According to OFR2, BaCaCo2Si2 (P4mm, tetragonal) has a density of electronic states g(E) within roughly 0.2 eV on either side of the Fermi level of 0.542 states/eV per atom.
At the r²SCAN level, Pt2ScZn2 (P4/mmm, tetragonal) shows a density of electronic states g(E) within roughly 0.2 eV on either side of the Fermi level of 0.534 states/eV per atom.
In experiments on unstrained AlB2Fe2 (orthorhombic AlB2Fe2 type, Cmmm), the ordered moment is 1 μB (powder, for Fe, magnetometry). According to PBEsol, AlB2Fe2 (Cmmm, orthorhombic) (+3.6% uniaxial strain parallel to [100]) has a density of electronic states g(E) within roughly 0.2 eV on either side of the Fermi level of 0.527 states/eV per atom, a degree of spin polarisation around EF of -9.37 %, a largest atomic spin magnetic moment of 1.204 μ_B, a strain energy of 11.66 meV/atom and a uniaxial tensile stress (negative in compression) of 11.57 GPa.
At the TASK level, 3R-NbS2 (+2% uniaxial strain parallel to [11-20]) (remark: doubtful: the average over energy may be far from the value at the Fermi level itself, and can even change the other way) shows a density of electronic states g(E) within roughly 0.2 eV on either side of the Fermi level of 0.891 states/eV per atom.
According to WC, ordered Ta0.5Nb0.5Mo (Pmmm, orthorhombic) has a density of electronic states g(E) within roughly 0.2 eV on either side of the Fermi level of 0.674 states/eV per atom and an average band velocity magnitude at EF of 6.838 10⁵ m/s.
According to OFR2, NiPtRuV (Pmmm, orthorhombic) has a density of electronic states g(E) within roughly 0.2 eV on either side of the Fermi level of 0.973 states/eV per atom and an average band velocity magnitude at EF of 2.694 10⁵ m/s.
At the HSE06 level, HfMoWN3 (Imm2) (at 5 GPa) shows a density of electronic states g(E) within roughly 0.2 eV on either side of the Fermi level of 0.363 states/eV per atom.
According to r²SCAN, Hf2InMo (P4/mmm, tetragonal) has a density of electronic states g(E) within roughly 0.2 eV on either side of the Fermi level of 0.501 states/eV per atom, an average band velocity magnitude at EF of 4.471 10⁵ m/s, a G_VRH of 60.77 GPa, a Young's modulus E in the Hill approximation of 158.3 GPa, a C11 of 224.9 GPa and a C12 of 98.17 GPa.